{"compound": "Ca₃Hg₃As₂P", "space_group": "P3", "system": "Ge_As (next to 6 Ca and 3 Hg), sublattice concentration 1/6", "method": "PBE", "lattice parameter a [angstrom]": 7.682, "cell length c [angstrom]": 4.292, "⟨d⟩ from the doped site to its 9 NNs [angstrom]": 3.083, "change in cell volume per atom [%]": -0.003}
{"compound": "anti-NiAs-type niobium nitride", "system": "Ta_Nb, 25% Ta doping", "method": "PBEsol", "lattice parameter a [angstrom]": 2.955, "cell length c [angstrom]": 5.521, "⟨d⟩ from the doped site to its 6 NNs [angstrom]": 2.188, "change in cell volume per atom [%]": -0.042}
{"compound": "Ba2HfZrO6", "space_group": "P4/mmm", "method": "PBE", "lattice parameter a [angstrom]": 5.966, "cell length c [angstrom]": 4.218, "crystallographic density Dx [g cm⁻³]": 7.082, "mean nearest-neighbour distance [angstrom]": 2.278, "average distance from Ba to its 12 nearest neighbors [angstrom]": 2.983}
{"compound": "ilmenite-type MgSnO3", "space_group": "R-3", "system": "Na substituting for Mg, 1 in 8", "method": "PBEsol", "lattice parameter a [angstrom]": 5.306, "cell length c [angstrom]": 14.19, "⟨d⟩ from the doped site to its 6 NNs [angstrom]": 2.288, "change in cell volume per atom [%]": 1.696}
{"compound": "TaSbO5", "space_group": "Amm2", "system": "V substituting for Sb, 1 in 4", "method": "PBE", "lattice parameter a [angstrom]": 3.848, "length of lattice vector b [angstrom]": 3.864, "cell length c [angstrom]": 13.07, "⟨d⟩ from the doped site to its 6 NNs [angstrom]": 1.944, "change in cell volume per atom [%]": -1.807}
{"compound": "breithauptite (NiSb)", "space_group": "P63/mmc", "experimental value": "a = 3.942, c = 5.155 Å (NiAs type), density = 8.23 g/cm³ (hexagonal)", "method": "PBE", "lattice parameter a [angstrom]": 3.971, "cell length c [angstrom]": 5.163, "crystallographic density Dx [g cm⁻³]": 8.501, "mean nearest-neighbour distance [angstrom]": 2.606, "smallest interatomic separation [angstrom]": 2.581}
{"compound": "ordered Hf₀.₅Zr₀.₅O₂", "space_group": "Cmmm", "system": "Sc_Hf, sublattice concentration 1/4", "method": "PBE", "lattice parameter a [angstrom]": 6.923, "length of lattice vector b [angstrom]": 6.919, "cell length c [angstrom]": 3.253, "⟨d⟩ from the doped site to its 6 NNs [angstrom]": 2.134, "change in cell volume per atom [%]": 0.231}
{"compound": "6H-zinc sulfide", "experimental value": "a = 3.82, c = 18.71 Å (6H)", "method": "PBE", "lattice parameter a [angstrom]": 3.846, "cell length c [angstrom]": 18.87}
{"compound": "CuAl2SiN4", "space_group": "P-6m2", "system": "Ni substituting for Cu, 1 in 4", "method": "PBEsol", "lattice parameter a [angstrom]": 3.158, "cell length c [angstrom]": 9.132, "⟨d⟩ from the doped site to its 3 NNs [angstrom]": 1.777, "change in cell volume per atom [%]": -0.300}
{"compound": "LaSbTe", "space_group": "P4/nmm", "experimental value": "a = 4.399, c = 9.566 Å (single crystal, 273 K, single-crystal X-ray diffraction)", "method": "PBEsol", "lattice parameter a [angstrom]": 4.364, "cell length c [angstrom]": 9.457, "crystallographic density Dx [g cm⁻³]": 7.161, "mean nearest-neighbour distance [angstrom]": 3.171, "smallest interatomic separation [angstrom]": 3.086}
{"compound": "lithium hexafluorophosphate (LiPF₆)", "space_group": "R3̄", "system": "at a (0001) biaxial strain of +3%, indices referred to the ordered structure's axes", "experimental value": "unstrained LiPF6 (rhombohedral, hexagonal axes, R-3): a = 4.932, c = 12.65 Å", "method": "PBE", "lattice parameter a [angstrom]": 5.219, "cell length c [angstrom]": 12.61}
{"compound": "Sn₂WCrS₈", "space_group": "Pmm2", "method": "rev-vdW-DF2", "lattice parameter a [angstrom]": 3.167, "length of lattice vector b [angstrom]": 9.406, "cell length c [angstrom]": 8.087, "crystallographic density Dx [g cm⁻³]": 5.029, "mean nearest-neighbour distance [angstrom]": 2.306, "mean interlayer d-spacing [angstrom]": 8.087}
{"compound": "YScGaN3", "space_group": "P3m1", "method": "PBEsol", "lattice parameter a [angstrom]": 3.233, "cell length c [angstrom]": 15.36}
{"compound": "Ir₂PtNiSi₄", "space_group": "Pm", "method": "PBE", "lattice parameter a [angstrom]": 5.419, "length of lattice vector b [angstrom]": 3.494, "cell length c [angstrom]": 6.013, "lattice parameter β (conventional cell) [°]": 90.17}
{"compound": "Sn₃S₅Se", "space_group": "P3m1", "system": "P_Se, sublattice concentration 1/4", "method": "PBE+D3(BJ)", "lattice parameter a [angstrom]": 3.672, "cell length c [angstrom]": 17.75, "⟨d⟩ from the doped site to its 3 NNs [angstrom]": 2.619, "change in cell volume per atom [%]": -0.531}
{"compound": "ordered Ba₀.₅Sr₀.₅F₂", "space_group": "Pmn2₁", "method": "PBE", "lattice parameter a [angstrom]": 4.018, "length of lattice vector b [angstrom]": 6.631, "cell length c [angstrom]": 7.761, "crystallographic density Dx [g cm⁻³]": 4.833, "mean nearest-neighbour distance [angstrom]": 2.533, "smallest interatomic separation [angstrom]": 2.460}